Computed values

crystal; space group; system; expt.; theory; remark; result
monoclinic Zr2PtNiSi4; Pm; -; -; DFT (r2SCAN); -; density of states N(E) averaged over approximately E_F ± 0.2 eV 0.507 states/eV per atom
orthorhombic Hf3Pb; Cmcm; -; -; BEEF-vdW; doubtful; density of states N(E) averaged over approximately E_F ± 0.2 eV 0.855 states/eV per atom
cubic Hf3Pd; Pm-3n; -; -; DFT (r2SCAN); -; density of states N(E) averaged over approximately E_F ± 0.2 eV 1.107 states/eV per atom
cubic Ta3Sn; Pm-3n; +2% biaxial strain in the (110) plane; -; DFT (r2SCAN); -; "density of states N(E) averaged over approximately E_F ± 0.2 eV 0.943 states/eV per atom; strain energy per atom 7.800 meV/atom; average in-plane normal stress (+ tensile, − compressive) 3.823 GPa"
AlB2-type chromium diboride; -; +2% biaxial strain in the (0001) plane; CrB2 (P6/mmm): ordered moment 0.5 μB (for Cr, in a cycloidal order, by neutron scattering, on a very thin sample); vdW-DF2; doubtful: it relaxed to a cell whose proportions differ from the given one's by over 8%; "density of states N(E) averaged over approximately E_F ± 0.2 eV 0.765 states/eV per atom; ⟨v_F⟩ 2.782 10⁵ m/s; spin polarisation near the Fermi level 43.59 %; highest spin magnetic moment among all atomic sites 1.397 μ_B; strain energy per atom 11.00 meV/atom; average in-plane normal stress (+ tensile, − compressive) 10.70 GPa"
tetragonal Sc5SnTe4; I4/m; -; -; OFR2; -; density of states N(E) averaged over approximately E_F ± 0.2 eV 0.629 states/eV per atom
cubic K2ZrTaC6; Fm-3m; on the lattice of K2ZrTaO6; -; DFT (r2SCAN); -; density of states N(E) averaged over approximately E_F ± 0.2 eV 0.523 states/eV per atom
BeCu3O4; P-43m; -; -; DFT (r2SCAN); -; density of states N(E) averaged over approximately E_F ± 0.2 eV 0.654 states/eV per atom
TiTaCu5Pt; Pmm2; -; -; hybrid DFT (HSE06); -; density of states N(E) averaged over approximately E_F ± 0.2 eV 0.512 states/eV per atom
tetragonal Ta3Ni4; I4/mmm; +2% uniaxial strain along [100], other dimensions held; -; DFT (PBEsol); -; "density of states N(E) averaged over approximately E_F ± 0.2 eV 0.520 states/eV per atom; strain energy per atom 4.861 meV/atom; applied uniaxial stress (σ > 0 for tension) 5.775 GPa"
tetragonal MnFeGe2; P4/mmm; -2.25% biaxial strain in the (100) plane; -; DFT (PBEsol); -; "density of states N(E) averaged over approximately E_F ± 0.2 eV 0.738 states/eV per atom; ⟨v_F⟩ 3.019 10⁵ m/s; spin polarisation near the Fermi level -32.29 %; highest spin magnetic moment among all atomic sites 0.694 μ_B; strain energy per atom 13.55 meV/atom; average in-plane normal stress (+ tensile, − compressive) -8.188 GPa"
Cr3Si-type Mo3Al; -; -2% uniaxial strain along [111]; -; DFT (r2SCAN); -; "density of states N(E) averaged over approximately E_F ± 0.2 eV 0.435 states/eV per atom; strain energy per atom 5.783 meV/atom; applied uniaxial stress (σ > 0 for tension) -5.955 GPa"